Simulation summary

Compound & Space group & System & Theory & Remark & Result & experiment \\
\hline
Al$_{3}$Ga$_{2}$AsSb$_{4}$ & Cm & neutral Ga vacancy ($\mathrm{V_{Ga}}$) (next to 4 Sb), relative to the pure elements, supercell of 30 atoms & PBEsol+D3 & doubtful: it includes the strain energy of another functional's geometry & formation energy 2.2 eV & - \\
HfSSe & P2/m & nanosheet, thickness of 4 layers & HSE06@PBE & - & ionization potential 6.2 eV & - \\
chalcopyrite CuInSe2 & I-42d & (110) surface, 6.1 Å film & r²SCAN & - & ionization potential 5.3 eV & CuInSe2 (I-42d): ionisation energy 5.65 eV (single crystal, (011) face, photoelectron spectroscopy) \\
HfTiGe2Si2 & F222 & (110) surface, 4.4 Å film & r²SCAN+SOC & doubtful: it includes the strain energy of another functional's geometry & surface energy 1.4 J/m2 & - \\
tin dioxide & P3$_{1}$21 & (0001) surface, 10.4 Å thick film & HSE06@PBE & - & electron affinity 5.4 eV & SnO2 (P42/mnm): electron affinity 4.8 eV \\
bcc chromium & - & (001) surface, 10.0 Å thick film & GGA-PBE & doubtful & work function 4.0 eV & Cr (Im-3m): work function 4.5 eV (in vacuum) \\
Mg$_{2}$STe & P3m1 & neutral Mg vacancy ($\mathrm{V_{Mg}}$) (next to 1 S and 3 Te), relative to the pure elements, supercell of 36 atoms & GGA-PBEsol & - & formation energy 3.5 eV & - \\
Pd$_{2}$Rh & - & (0001)-oriented film, ~14 Å slab cut parallel to the {111} planes of the cubic parent structure & r²SCAN+rVV10 & - & computed band gap 0.0 eV & - \\